Compound  Symmetry  System  Functional  Remark  Result  experiment
NaFeSe2O8  C2/m  H substituting for O (site 3 of 3), 1 in 24  GGA-PBEsol  -  total spin magnetic moment of the cell 14 μ_B; largest local spin magnetic moment μ_spin 3.752 μ_B  -
MgPdAuZn  F-43m  (110) surface, 13.3 Å film  rMS-RPBEl  -  mean density of states in a window of roughly ±0.2 eV centred on EF 0.394 states/eV per atom  -
Sr2RuRhSi2  P-4m2  Ge substituting for Si, 25% Ge  GGA-PBEsol  -  mean density of states in a window of roughly ±0.4 eV centred on EF 0.528 states/eV per atom  -
orthorhombic Fr₂GeP₂  Ibam, #72  -  optB86b-vdW  doubtful: it includes the strain energy of another functional's geometry  E_form -0.39 eV per atom  -
monoclinic CoTeBr  Cm, #8  neutral cobalt vacancy, relative to the pure elements, supercell of 36 atoms  rVV10  doubtful: it relaxed to a cell whose proportions differ from the given one's by over 8%  E_f 0.79 eV  -
monoclinic CaVAs₂O₈ (100) surface  C2/m, #12  film thickness 12.0 Å  HSE  -  largest local spin magnetic moment μ_spin 0.201 μ_B  -
rhombohedral Ag₂IrBr₆  R-3, #148  -  HSE06+D3(BJ)  -  mean density of states in a window of roughly ±0.4 eV centred on EF 0.645 states/eV per atom  -
cubic CeO₂  -  -  optB88-vdW  -  calculated maximum gap around the Fermi energy 0.733 eV; calculated HOMO-LUMO energy gap ΔEHL 0.733 eV  band gap = 3.2 eV (bulk)
monoclinic InGaSe₃  Cc, #9  -  GGA-PBEsol  -  E_form -0.52 eV per atom  -
triclinic ordered SnGeSe₁.₇₅S₁.₂₅  P1, #1  -  r2SCAN+rVV10  -  ρ 4.575 g cm⁻³; average nearest-neighbour interatomic distance 2.368 angstrom; cell parameter a 6.931 angstrom; unit-cell edge length b 7.434 angstrom; cell parameter along the c axis 10.82 angstrom; average Se nearest-neighbor distance 2.350 angstrom  -
monoclinic La₂Co₂PbGe₃Si₂  C2, #5  -  r²SCAN  -  ρ 7.574 g cm⁻³; average nearest-neighbour interatomic distance 2.469 angstrom; cell parameter a 6.226 angstrom; unit-cell edge length b 9.898 angstrom; cell parameter along the c axis 6.243 angstrom; β (conventional cell) 92.06 °  -
Mg2Zn5O7  C2/m  Ag substituting for Zn (site 1 of 3), 1 in 15  MACE-MPA-0 (machine-learned potential)  -  substitutional energy 2.72 eV  -
cubic V₂Al₃ (001) surface  P4₁32, #213  film thickness 6.6 Å  HSE  -  work function φ 4.23 eV  -
tetragonal ZrNiSi  I4/mmm, #139  -  rMS-RPBEl  -  E_form -0.85 eV per atom  -
sillimanite (Al2SiO5)  Pnma  Ge substituting for Al (6-fold site), 1 in 8  GGA-PBEsol  -  calculated maximum gap around the Fermi energy 2.825 eV; calculated HOMO-LUMO energy gap ΔEHL 0.000 eV  undoped Al2SiO5 (Pnma): band gap = 9.1 eV (single crystal, XPS valence edge plus core-level electron energy loss onset)
cubic LiMgPdSn  F-43m, #216  indium dopant on a magnesium site, 25% In substitution  r²SCAN  -  cell parameter a 6.497 angstrom; average distance from the impurity site to the 8 nearest atoms 2.848 angstrom; per-atom volume change ΔV/V0 1.902 %  -
orthorhombic HfCrCo  Amm2, #38  neutral chromium vacancy (next to 2 Co, 4 Cr and 6 Hf), relative to the pure elements, supercell of 36 atoms  r²SCAN  -  E_f 2.56 eV  -
orthorhombic VWMoGe₆ (100) surface  Fmm2, #42  film thickness 7.0 Å  MS0  -  work function φ 4.24 eV  -
CrP2  C2/m  (100) surface, 7.1 Å film  PBEsol+DMFT  -  largest long-lived d-shell local moment in the paramagnetic state 0.404 μ_B; maximum short-time (τ = 0) d-shell moment 1.954 μ_B; quasiparticle mass enhancement 1/Z 1.351  -
ThCr2Si2-type BaCu₂S₂  -  lanthanum dopant on a barium site, 1 of 5 replaced  r²SCAN  doubtful: the moment doesn't fit the electron count, so bands are partly filled on this k-mesh  total spin magnetic moment of the cell 0.778 μ_B; largest local spin magnetic moment μ_spin 0.245 μ_B  -
CuBiO₃  -  film with its surfaces parallel to the (001) planes, roughly 13 angstroms thick, using the ordered phase's crystallographic axes, outermost bismuth atoms replaced by antimony  r²SCAN  -  calculated band gap Eg 0.66 eV  -
triclinic Zn₄Sn₄PNAs₆  P1, #1  -  PET-OMat-S (machine-learned potential)  -  average volume per atom 24.0 Å³/atom  -
Sn2Si3C4Ge  Imm2  (010) surface, 5.1 Å film  r²SCAN  -  work function φ 5.09 eV  -
Ga4Al4PAs7  R3  neutral Ga vacancy (site 1 of 2), 32-atom cell, from the pure elements  SG4  doubtful: it includes the strain energy of another functional's geometry  E_f 2.83 eV  -